Calculated properties

MS-PBEl gives YHf4Mn5 in P4/mmm a mean density of states in a window of roughly ±0.2 eV centred on EF of 1.104 states/eV per atom, a DOS spin polarization near EF of -49.03 % and a highest spin moment of any atom of 2.963 μ_B.
PET-OMat-S (machine-learned potential) gives YbScRh2Te2 in P-4m2 (remark: without LO-TO splitting) a top zone-centre optical mode of 227 cm-1.
MS1 predicts that MgPb3S2SeTe in I4mm has an optical transition energy (median) of 2.998 eV.
DFT-r2SCAN gives Ti2SiGe in C2/m (biaxially strained by +0.5% in the (100) plane) an a of 8.398 Å, a unit-cell parameter b of 3.667 Å, a lattice constant c of 8.963 Å, a D_calc of 5.313 g cm⁻³, an average nearest-neighbor distance ⟨dNN⟩ of 2.617 Å and a shortest Ge–X distance (X in the first shell) of 2.624 Å.
DFT-r2SCAN gives AlB3N3P in Amm2 a mean atomic volume of 8.6 Å^3/atom.
DFT-r2SCAN gives Pb6CdS7 in I4/mmm (biaxially strained by +0.5% in the (001) plane) an elastic strain energy of 0.469 meV atom⁻¹ and an average of the two in-plane principal stresses (tension taken as positive) of 0.661 GPa.
DFT-r2SCAN predicts that cherepanovite (RhAs) (-1.6% strain applied along the [001] axis) has a mean atomic volume of 15.5 Å^3/atom. In the lab, unstrained RhAs (Pnma) shows a volume of 15.09 Å³/atom (diffraction).
r²SCAN+rVV10 predicts that SnO in Pca21 (+3% uniaxial deformation along [100], cell otherwise fixed) has a theoretical band gap of 1.83 eV. Measurements on unstrained SnO (P4/nmm) find a band gap of 0.7 eV (indirect, approximate).
rVV10 predicts that C5FeS5 in C2/c has a formation energy of 0.51 eV per atom.
DFT-r2SCAN predicts that Fe7Ru in Fm-3m has a mean atomic volume of 12.6 Å^3/atom.
DFT-HSE06 gives InAl3N3Sb in P3m1 a theoretical band gap of 0.00 eV.
DFT-r2SCAN predicts that Cr2Se3 in P-31c (biaxially strained by +2% in the (0001) plane) has an a of 6.458 Å, a lattice constant c of 11.60 Å, a D_calc of 5.407 g cm⁻³, an average nearest-neighbor distance ⟨dNN⟩ of 2.542 Å, a shortest Cr–X distance (X in the first shell) of 2.537 Å and a first-shell Cr bond distance (max.) of 2.576 Å. Measurements on unstrained Cr2Se3 (M (monoclinic, I2/m), C2/m) find a density of 5.8 g/cm³.